r²SCAN+U gives La2NiAlO6 [C2/m] an atomic volume of 11 A^3/atom. r2SCAN gives YNiSi [Pnma] an atomic volume of 17 A^3/atom. r2SCAN gives Al2GeO4 [Ama2, No. 40] an atomic volume of 14 A^3/atom. r2SCAN gives LaYO4 [Cm, No. 8] an atomic volume of 14 A^3/atom. r²SCAN+rVV10 predicts that Ba4OBr6 [P63mc, No. 186] has an atomic volume of 33 A^3/atom. r2SCAN predicts that Sc2(SeO3)3 [P63/m] has an atomic volume of 16 A^3/atom. As measured, it has a volume of 15.68 Å³/atom (diffraction). r²SCAN+rVV10 gives FeNbTe3 [P21/m] an atomic volume of 27 A^3/atom. r2SCAN gives Ag3InAs2O8 [C2/m, No. 12] an atomic volume of 13 A^3/atom. r2SCAN predicts that PuIr3B2 [P6/mmm] has an atomic volume of 13 A^3/atom. r2SCAN predicts that Han purple (BaCuSi2O6) [I4/mmm, No. 139] has an atomic volume of 14 A^3/atom. When BaCuSi2O6 (I41/acd) is measured, the volume is 14.07 Å³/atom (293 K, diffraction). r2SCAN predicts that ordered Mg0.75Cd0.25O [Cmmm, No. 65] has an atomic volume of 10 A^3/atom. r²SCAN+rVV10 gives ordered Hg0.2Cd0.8S [R3m, No. 160] an atomic volume of 25 A^3/atom. r²SCAN+U predicts that FeTiSbO6 [P42nm] has an atomic volume of 11 A^3/atom. r²SCAN+rVV10 gives Fe2CsSe3 [Cmcm, No. 63] an atomic volume of 27 A^3/atom. r2SCAN predicts that BiLa3O6 [R-3, No. 148] has an atomic volume of 18 A^3/atom. r2SCAN gives Sc3GeS2 [Immm, No. 71] an atomic volume of 19 A^3/atom. r²SCAN+rVV10 predicts that chalcopyrite lithium gallium telluride has an atomic volume of 29 A^3/atom. r²SCAN+rVV10 predicts that LiTcO4·3H2O [P63mc] has an atomic volume of 9 A^3/atom. r²SCAN+rVV10 predicts that SnZnCu2Te2Se2 [C2, No. 5] has an atomic volume of 25 A^3/atom. r2SCAN predicts that IrSrF6 [R-3, No. 148] has an atomic volume of 16 A^3/atom. r²SCAN+rVV10 gives RbBS2 [R-3c, No. 167] an atomic volume of 26 A^3/atom. In the lab, RbBS2 (R-3c) shows a volume of 26.48 Å³/atom (diffraction). r2SCAN predicts that CsTaP2O8 [C2/m, No. 12] has an atomic volume of 17 A^3/atom. r²SCAN+U predicts that FeVP4O14 [P1, No. 1] has an atomic volume of 13 A^3/atom. r2SCAN gives TaLi6KO6 [R-3m, No. 166] an atomic volume of 10 A^3/atom.